Computed values

compound & symmetry & system & functional & average volume per atom [Å3/atom] & measured \\
\hline
antiperovskite PdCu$_{3}$N & - & - & MACE-MPA-0 (machine-learned potential) & 11.6 & - \\
K$_{4}$Cl$_{2}$IBr & No. 10 & (3+3) SL & MACE-MPA-0 (machine-learned potential) & 37.0 & - \\
SnSi3 & P3m1 & - & LDA & 22.6 & - \\
ordered In$_{0.5}$Ga$_{0.5}$Sb & No. 156 & (1+1) SL & GGA-PBEsol & 31.6 & - \\
TaNbCS & Imm2 & - & GGA-PBEsol & 13.2 & - \\
Al$_{2}$B$_{2}$N$_{2}$AsP & No. 156 & (2+2) SL & MACE-MPA-0 (machine-learned potential) & 12.2 & - \\
In₂AlGaAsSb₃ & No. 6 & superlattice period 2 + 2 & MACE-MPA-0+D3(BJ) (machine-learned potential) & 30.0 & - \\
GaNb$_{6}$Sb & No. 200 & (1+1) SL & PW91 & 18.0 & - \\
Ni$_{2}$Pt$_{2}$Co$_{2}$FeMn & No. 47 & (1+1) SL & BLYP & 13.2 & - \\
ZnHgSSe & No. 156 & - & r²SCAN & 24.4 & - \\
FeCoNi & I4mm & - & EAM (force field) & 11.2 & - \\
LaAl$_{2}$SbO$_{6}$ & No. 123 & (2+2) SL & MACE-MPA-0 (machine-learned potential) & 11.0 & - \\
TiPbO$_{3}$ & No. 38 & - & PET-OMat-S (machine-learned potential) & 13.0 & TiPbO3 (P4mm): volume 12.62 Å³/atom (298 K, diffraction) \\
PtPdGeSi & No. 26 & (1+1) SL & TPSS & 15.7 & - \\
ZnAgMn$_{6}$N$_{2}$ & No. 123 & - & GGA-PBEsol & 10.9 & - \\
GaInPAs & No. 156 & - & PET-MAD-S 1.6 (machine-learned potential) & 24.3 & - \\
Li2BaSi & Pmmn & - & GGA-PBE & 24.8 & volume 25.00 Å³/atom (diffraction) \\
MgCdHg2Te4 & Pm & 1 + 1 superlattice & GGA-PBE & 36.3 & - \\
ordered In$_{0.5}$Ga$_{0.5}$S & No. 31 & - & GGA-PBEsol & 21.1 & - \\
CoNiAg2Cu4 & P4/nmm & 2 + 2 superlattice & GGA-PBEsol & 12.5 & - \\
Zn$_{4}$Ni$_{3}$Mn & No. 123 & - & GGA-PBEsol & 11.8 & - \\
W & Im-3m & - & MS2 & 15.6 & volume 15.85 Å³/atom (298 K, diffraction) \\
CdMgZn2Se4 & P-42m & - & PET-MAD-S 1.6 (machine-learned potential) & 25.0 & - \\
Cu$_{4}$PtNiCo$_{2}$ & No. 99 & (1+1) SL & PET-OMat-S (machine-learned potential) & 12.0 & - \\